Calculated properties

crystal & symmetry & case & theory & remark & result & expt. \\
\hline
half-Heusler LiZnAs & F-43m & neutral As interstitial, 48-atom cell & DD-r2SCANH & doubtful & calculated widest band gap in the vicinity of the Fermi level 0.567 eV & undoped LiZnAs (F-43m): band gap 1.51 eV (300 K, optical absorption edge) \\
Rb$_2$YScSe$_4$ & P2/m, monoclinic & $\mathrm{Lu_{Sc}}$, 1 in 4 & sX-LDA & - & calculated widest band gap in the vicinity of the Fermi level 2.267 eV; calculated highest occupied to lowest unoccupied eigenvalue gap 2.267 eV & - \\
MnCr$_2$GeS$_6$ & R3, rhombohedral & - & HSE12 & doubtful & calculated widest band gap in the vicinity of the Fermi level 1.464 eV & - \\
Al$_7$PAs$_6$ & Cm, monoclinic & $\mathrm{Si_{P}}$, 1 in 5 & GGA-PBEsol & - & calculated widest band gap in the vicinity of the Fermi level 1.216 eV; calculated highest occupied to lowest unoccupied eigenvalue gap 0.000 eV & - \\